We ran PET-OMAD-S (machine-learned potential) on LiPSe₂ [Cc, monoclinic] (remark: without LO-TO splitting) and found that its top optical phonon is 384 cm-1.
We ran MACE-MPA-0 (machine-learned potential) on NaAuC₂N₂ [R3̄, rhombohedral] and found that its volume is 18 Å³/atom.
We ran PBE+U on EuFe₆Ge₄Si₂ [Cmcm, orthorhombic] and found that its volume is 14 Å³/atom.
We ran vdW-DF-C09 on Ge₂In₂STe₄ [R3m, rhombohedral] and found that its volume is 28 Å³/atom.
When MnBr₂ [C2/m, monoclinic] (under 4.5 GPa) is calculated with LDA, the net moment is 0.0 μB/atom.
When CuPt-ordered Ga₀.₅Al₀.₅As (under 1 GPa) is calculated with GGA-PBEsol (remark: without LO-TO splitting), the top optical phonon is 364 cm-1.
When WSe₃ [P4̄2₁m, tetragonal] is calculated with GGA-PBE, the volume is 43 Å³/atom.
When IrCuAl [Fmmm] is calculated with GGA-PBE, the volume is 14 Å³/atom.
We ran GGA-PBE on WTeMo₂O₁₂ [P4, tetragonal] (biaxially strained by -2.25% in the (100) plane) (remark: doubtful) and found that its mean electron mass is 0.23 m_e.
We ran GGA-PBE on half-Heusler TiCoSb [F-43m] (-1% biaxial strain in the (111) plane) and found that its volume is 17 Å³/atom.
We ran GGA-PBEsol on CaCl2-type CaBr₂ (biaxially strained by +2.4% in the (100) plane) and found that its mean electron mass is 0.48 m_e.
When WO3 [P4/nmm] (-2% biaxial strain in the (001) plane) is calculated with GGA-PBEsol, the lattice constant a is 5.231 Å, the lattice constant c is 3.994 Å, the density is 7.046 g/cm³, the mean distance to the nearest neighbour is 1.816 Å, the shortest distance from O to its first shell of neighbours is 1.756 Å and the longest distance from O to its first shell of neighbours is 1.876 Å. Experimentally, unstrained WO3 (P21/c) has a density of 7.16 g/cm³ (crystalline, approximate). Experimentally, unstrained WO3 (P4/nmm) has a = 5.303, c = 3.935 Å (diffraction).
We ran HSEsol on MgCl₂ [C2/m, monoclinic] (constrained to the CoCl₂ lattice) and found that its computed band gap is 6.9 eV. Measurements on unstrained MgCl2 (R-3m) find a band gap of 9.2 eV.
When Na2Bi2S3Se [Imm2] (+0.8% uniaxial strain along [001]) is calculated with LDA, the volume is 23 Å³/atom.
We ran r²SCAN on WAl [R-3m] and found that its density of states within about 0.2 eV of the Fermi level is 0.506 states/eV per atom and its mean Fermi velocity is 6.195 10⁵ m/s.
When Ni₄Ge₈Si [I4₁/a, tetragonal] is calculated with GGA-PBE, the net moment is 0.0 μB/atom.